DFT results

crystal & symmetry & system & functional & remark & result & experiment \\
\hline
platinum palladium silicide (PtPdSi₂) & Pmc2₁ & - & optB86b-vdW & doubtful: it includes the strain energy of another functional's geometry & formation energy -0.58 eV/atom & - \\
ZrSnS₂Se₂ & Pm & 2D slab, number of layers: 1 & PET-MAD-S 1.6 (machine-learned potential) & doubtful: it includes the strain energy of another functional's geometry & formation energy -1.02 eV/atom & - \\
Bi2SbTe3 & P3m1 & neutral Bi vacancy (site 2 of 4), 36-atom cell, from the pure elements & PBE+D3(BJ) & - & formation energy 2.07 eV & - \\
niobium rhenium silicide (NbReSi) & P6̄2m & (101̄0) face, t_film = 11.9 Å & PBE & - & work function 4.47 eV & - \\
intermetallic AgCu (112̄0) surface & R3̄m & t_film = 6.9 Å & PET-OMAD-S (machine-learned potential) & - & surface energy 1.37 J/m2 & - \\
chalcopyrite CuGaSe₂ & - & - & PBE & - & volume 22.6 Å³/atom & volume 21.76 Å³/atom (293 K, diffraction) \\
ordered Ta₁.₅Nb₀.₅O₅ & Pm & N(O) defect (site 8 of 10), doped with 10% nitrogen & LDA & doubtful: the moment doesn't fit the electron count, so bands are partly filled on this k-mesh & calculated widest gap near the Fermi level 0.870 eV; calculated gap between filled and empty levels 0.000 eV & - \\
bct C (101) surface & I4/mmm & 8.6 Å slab, dangling bonds saturated with H & r²SCAN+D4 & - & electron affinity 0.55 eV & - \\
SrCa3O4 & R-3m & - & SevenNet-l3i5 (machine-learned potential) & without LO-TO splitting & highest zone-center phonon 476 cm-1 & - \\
fcc Ca & Fm3̄m & - & r2SCAN & - & density of states within about 0.4 eV of the Fermi level 1.040 states/eV per atom & - \\
tantalum titanium carbide (Ta₃TiC₄) & Pm3̄m & Cl(C) defect (next to 6 Ta), 1 of 16 replaced & r2SCAN & - & lattice constant a 4.487 Å; mean distance from the doped site to its 6 nearest neighbours 2.489 Å; change in volume per atom 3.716 % & - \\
zirconium oxide (ZrO₂) & - & (010) thin film, roughly 8 Å in thickness, outermost Zr sites occupied by Hf & PBE & - & calculated smallest direct gap 1.973 eV & - \\
intermetallic CaBi₂ (010) surface & Cmcm & t_film = 8.4 Å & PBEsol & - & surface energy 0.66 J/m2 & - \\
beta-Nb₂N & - & B(N) defect (site 2 of 2), doped with 11.1% boron & PBE & - & density of states within about 0.4 eV of the Fermi level 0.400 states/eV per atom & - \\
niobium vanadium silicide (NbV₂Si₆) & C222 & (001) face, t_film = 12.8 Å & PBEsol & - & surface energy 2.46 J/m2 & - \\
Li₆SbBi & R3̄m & Va(Sb)⁰ defect, -0.5% biaxial strain in the (0001) plane (cubic {111}), 32-atom supercell & PBEsol & doubtful: the moment doesn't fit the electron count, so bands are partly filled on this k-mesh & net spin moment of the cell 0.777 μB; largest spin moment on one atom 0.006 μB & - \\
GaAlNP & Pmm2 & O(P) defect, doped with 25% oxygen & PBEsol & - & density of states within about 0.4 eV of the Fermi level 0.120 states/eV per atom & - \\
anatase-type SnO2 & I41/amd & - & LDA & - & volume 13.5 Å³/atom & SnO2 (P42/mnm): volume 11.92 Å³/atom (diffraction) \\
hafnium molybdenum nitride (HfMoN₂) & P6̄m2 & Va(N)⁰ defect (next to 3 Hf and 2 Mo), vs. pure elements, 32 atoms/cell & LDA & doubtful: it includes the strain energy of another functional's geometry & formation energy 3.22 eV & - \\
NbSiC₂ & P3m1 & - & PBE & - & lowest optical phonon at the zone centre (negative if imaginary) 84.14 cm⁻¹ & - \\
magnesium tin oxide (MgSnO₂) & Pm & Ga(Mg) defect (site 2 of 3), 1 of 6 replaced & PBE+D3(BJ) & doubtful & net spin moment of the cell 0.093 μB; largest spin moment on one atom 0.005 μB & - \\
ordered In₀.₅Ga₀.₅P₀.₅Sb₀.₅ & R3m & - & PBEsol & - & formation energy -0.05 eV/atom & - \\
niobium sulfide (NbS₂) & P6₃mc & 2D slab, N = 4 layers & PBE+D3(BJ) & - & density of states within about 0.2 eV of the Fermi level 0.569 states/eV per atom & - \\
cubic CdSe & F4̄3m & - & PBEsol & - & electron effective mass 0.05 m_e & CdSe (F-43m): electron mass 0.119 m_e (film, doped, 10.5 nm, 4.2 K, cyclotron resonance) \\